Computed values

DFT-r2SCAN gives CaTiN2 (P3m1) an atomic volume of 12.7 Å³/atom. When CaTiN2 (Pmmn) is measured, the volume is 13.41 Å³/atom (293 K, diffraction).
r2SCAN-L gives Ti4InPbN2 (P-6m2) ((0001) in-plane biaxial strain of -2.4%) an atomic volume of 14.6 Å³/atom.
DFT-r2SCAN gives HfAl2Ga6 (P6/mmm) an atomic volume of 17.0 Å³/atom.
DFT-HSE06 gives Al2B4As3PSb2 (Cm) (-1.5% uniaxial strain along [010]) an atomic volume of 17.6 Å³/atom.
DFT-r2SCAN predicts that CdGeAs2 (Amm2) has an atomic volume of 25.9 Å³/atom.
LAK predicts that NbNi (P4/mmm) has an atomic volume of 14.7 Å³/atom.
DFT-HSE06 predicts that Mg2GeO4 (I-42d) has an atomic volume of 12.1 Å³/atom. As measured, Mg2GeO4 (Fd-3m) has a volume of 10.01 Å³/atom (diffraction).
DFT-HSE06 gives Al7As4Sb3 (R3) (ε_[0001] = +2.4%, uniaxial) an atomic volume of 25.9 Å³/atom.
r2SCAN+rVV10 gives Ga4BN4As (R3m) an atomic volume of 12.5 Å³/atom.
DFT (LDA) gives Sc2MnAuC (P4/mmm) (remark: not the ground state; doubtful) an atomic volume of 14.5 Å³/atom.
PET-OMat-S (machine-learned potential) gives HgIn4Sb4S (R3m) an atomic volume of 34.9 Å³/atom.
DFT-PBEsol predicts that BaCo6As2 (P4/mmm) ((001) in-plane biaxial strain of +2.4%) has an atomic volume of 15.0 Å³/atom.
DFT-r2SCAN predicts that Sc4PAsSb2 (P2/m) has an atomic volume of 22.4 Å³/atom.
PET-OMat-S (machine-learned potential) gives La3Hg3Sb4 (I-43d) an atomic volume of 29.3 Å³/atom.
PET-OMat-S (machine-learned potential) predicts that GdCu2Al3 (P6/mmm) has an atomic volume of 16.9 Å³/atom.
PET-MAD-S 1.6 (machine-learned potential) predicts that Rb2CaMgSb2 (Ima2) has an atomic volume of 37.3 Å³/atom.
WC gives TaZnAl2 (I4/mmm) an atomic volume of 15.5 Å³/atom.
DFT-HSE06 gives ZnRhSi2 (P4/nmm) (ε_[010] = +4.5%, uniaxial) an atomic volume of 14.6 Å³/atom.
GFN1-xTB (tight binding) predicts that SnGe2 (C2221) (remark: doubtful: it relaxed to a cell whose proportions differ from the given one's by over 8%) has an atomic volume of 21.7 Å³/atom.
rVV10 predicts that CCl3F3Ge (C2/m) has an atomic volume of 21.1 Å³/atom.
DFT-r2SCAN gives Sc4In3S (Cmmm) an atomic volume of 23.2 Å³/atom.
r2SCAN+rVV10 gives TiCr2AlC2 (P63/mmc) an atomic volume of 11.2 Å³/atom.
PET-OMat-S (machine-learned potential) gives MoFeB2 (Pnma) an atomic volume of 9.2 Å³/atom.
MACE-MPA-0 (machine-learned potential) predicts that Ti3MoCo2 (P-3m1) has an atomic volume of 14.0 Å³/atom.
PET-OMat-S (machine-learned potential) gives In4NP2As (Pm) ((100) in-plane biaxial strain of -3%) an atomic volume of 23.1 Å³/atom.
DFT-HSE06 gives Pd2Pt6Zr (Imm2) an atomic volume of 15.5 Å³/atom.
DFT-r2SCAN gives MgCoNi3O8 (R-3m) an atomic volume of 10.0 Å³/atom.
DFT (LDA) gives GaB2NAs2 (P3m1) an atomic volume of 12.8 Å³/atom.
PET-OMAD-S (machine-learned potential) predicts that Sc3RhPd2Ga3 (P-62m) has an atomic volume of 16.5 Å³/atom.
MACE-MPA-0 (machine-learned potential) gives CdCr2Te4 (Fd-3m) an atomic volume of 28.9 Å³/atom.
DFT-PBEsol gives Sc2Zn5Hg (Amm2) an atomic volume of 16.7 Å³/atom.
DFT-PBEsol predicts that Ga4N3P (R3m) (pressurized to 4 GPa) has an atomic volume of 12.9 Å³/atom.